SiCl3 (R-3, no. 148), at p = 1 GPa by HSE06+BSE → binding energy of the lowest Q = 0 exciton 1.796 eV, E_opt (first bright exciton) 4.676 eV, energy at which optical absorption first reaches 10 per micrometre 4.819 eV, reflectivity at 589 nm 8.725 %, index of refraction at 589 nm 1.838
SnHg3Pb2S6 (P3m1, no. 156) by r²SCAN → ΔH_f -0.4 eV atom⁻¹
Y3TaO7 (Cmcm), -1% biaxial strain in the (010) plane by PET-OMat-S (machine-learned potential) → volume 13 Å^3/atom; vs experiment: unstrained Y3TaO7 (C2221): volume = 13.17 Å³/atom (diffraction)
PbZnPt3Sb (P21/m, no. 11) by r²SCAN → D_calc 13.74 g/cc, average nearest-neighbour interatomic distance 2.662 Å
AlCoMnTa (F-43m, no. 216), (110) biaxial strain, ε = +2.4% by HSE → calculated direct gap E_g,dir 1.185 eV, energy difference ΔE with respect to the unstrained lattice 21.77 meV atom⁻¹, average in-plane normal stress (+ tensile, − compressive) 10.90 GPa
3R-TaS2 (R3m) by HSE12s → mean density of states in a window of roughly ±0.2 eV centred on E_F 0.555 states/eV per atom
L21 GaCo2Zr, (001) plane strained biaxially by +2%, remaining dimensions unchanged by GGA-PBEsol → average nearest-neighbour interatomic distance 2.623 Å, smallest first-neighbour distance of cobalt 2.623 Å, d_max from Co to its first coordination shell 2.623 Å
InTiSc2O6 (R3, no. 146), at the lattice parameters of Sc2TiBiO6 by r²SCAN → calculated band gap 0.0 eV
ZnSiO3 (Pnma, no. 62) by TASK → direction-averaged hole mass m_h (harmonic mean) 1.930 m_0, median optical excitation energy 14.57 eV
BaSiOSe2 (P212121), on the lattice of SrSiOSe2 by HSE → calculated band gap 3.9 eV
MnCo3Ga2 (P-3m1), -1.2% uniaxial strain along [1-100] by GGA-PBEsol → volume 11 Å^3/atom
MgCrRh4Ga2 (P4/mmm) by GGA-PBEsol → bulk modulus 197 GPa
GaRh2Mn (Fm-3m, no. 225) by r²SCAN → ΔH_f -0.7 eV atom⁻¹
Zn7CaO8 (P3m1, no. 156) by rigid-ion Morse (force field) → bulk modulus 133 GPa
NiAgRu6 (P2/m) by GGA-PBEsol → lowest zone-center optical phonon frequency (negative if imaginary) 77.91 1/cm
Pb3Pt2 (P-3m1, no. 164) by DFT-LDA → lowest zone-center optical phonon frequency (negative if imaginary) 43.47 1/cm
ZnHg2PbSe4 (R3m, no. 160), at the lattice parameters of PbHg2ZnS4 by HSE → average nearest-neighbour interatomic distance 2.539 Å, average distance from the Se site to its first coordination shell 2.574 Å
Cu8Au (I4/mmm, no. 139) by GFN1-xTB (tight binding) → lowest zone-center optical phonon frequency (negative if imaginary) 68.97 1/cm
GaFeMo (Imm2, no. 44), 120° spiral spin structure by optB86b-vdW → mean density of states in a window of roughly ±0.4 eV centred on E_F 0.734 states/eV per atom, maximum spin magnetic moment on a single atom 0.021 μ_B
GeSe2 (I-42d, no. 122), at p = 2 GPa by HSE → calculated direct gap E_g,dir 2.734 eV, direction-averaged hole mass m_h (harmonic mean) 0.421 m_0; vs experiment: GeSe2 (P21/c) at ambient pressure: band gap = 2.5 eV (crystalline)
Au2MnMg (Fm-3m, no. 225) by WC → ΔH_f -0.3 eV atom⁻¹
Ni6Hf2B (Fm-3m, no. 225) by vdW-DF2 → mean density of states in a window of roughly ±0.2 eV centred on E_F 0.706 states/eV per atom
InGa2BSb4 (R3m), at 2 GPa by HSE → mean density of states in a window of roughly ±0.2 eV centred on E_F 0.034 states/eV per atom
Y3Pt2Ag3 (P-62m) by HSE (remark: doubtful: it includes the strain energy of another functional's geometry) → ΔH_f -0.8 eV atom⁻¹